Ga1 I4 K2 Rb1 in P2/m, #10; DFT-HSE06; calculated band gap: 3.92 eV
PbBiO2Br in Cmcm; DFT-r2SCAN; calculated band gap: 2.40 eV [experiment: PbBiO2Br (alloy, I4/mmm): band gap = 2.64 eV (optical absorption)]
epsilon-TaN in P-62m, #189; DFT-HSE06; calculated band gap: 0.00 eV [experiment: band gap = 0 eV (ε, hexagonal, a metal, no gap)]
Br6 Ce1 Pu1 in C2/m, #12; r2SCAN+rVV10; calculated band gap: 0.63 eV
Br4 Cs2 Mg1 in P2_1/m, #11; DFT-HSE06; calculated band gap: 5.39 eV
F2 O1 V1 in P2, #3; DFT-HSE06; calculated band gap: 3.75 eV
Cd2 S1 Te1 in P-4m2, #115; GW (G0W0@r2SCAN); calculated band gap: 1.64 eV
O10 Pu3 U2 in C2/m, #12; DFT-HSE06; calculated band gap: 0.80 eV
Co1 O8 P2 W1 in P2_1/m, #11; DFT-HSE06; calculated band gap: 1.71 eV
Bi2 Cd1 in I4/mmm, #139; r2SCAN+rVV10; calculated band gap: 0.00 eV
In1 O2 Rb1 in R-3m, #166; DFT-HSE06; calculated band gap: 3.62 eV
Mg1 Mn1 O6 V2 in Cm, #8; DFT-HSE06; calculated band gap: 2.48 eV
K4CaZn3F12 in Im-3m; DFT-HSE06; calculated band gap: 6.85 eV
HfNi12Al3 in P4/mmm; DFT-r2SCAN; calculated band gap: 0.00 eV
rock-salt NdSe in Fm-3m, #225; r2SCAN+rVV10 (remark: 4f levels left out); calculated band gap: 0.00 eV [experiment: band gap = 0 eV (NaCl type, metallic, no gap)]
Hf1 Na2 O6 Te1 in R-3, #148; DFT-HSE06; calculated band gap: 4.86 eV
C15H13N3OS2 in P-1, #2; DFT-HSE06; calculated band gap: 4.07 eV
Au2 Cu9 Pd1 in P4/mmm, #123; DFT-r2SCAN; calculated band gap: 0.00 eV
CsRbGa2As2O7 in Imm2; DFT-HSE06; calculated band gap: 4.81 eV
C5H6F6O2 in P1, #1; DFT-HSE06; calculated band gap: 7.66 eV
Cr1 O2 Si1 in P2/c, #13; DFT-HSE06; calculated band gap: 0.00 eV
Ca4 Ir2 Ru1 in C2/m, #12; DFT-r2SCAN; calculated band gap: 0.00 eV
Ca1 Cl1 Li1 O1 in P6_3mc, #186; DFT-HSE06; calculated band gap: 5.73 eV
O4 Pb1 Rb2 Sn1 in Pmn2_1, #31; DFT-HSE06; calculated band gap: 3.70 eV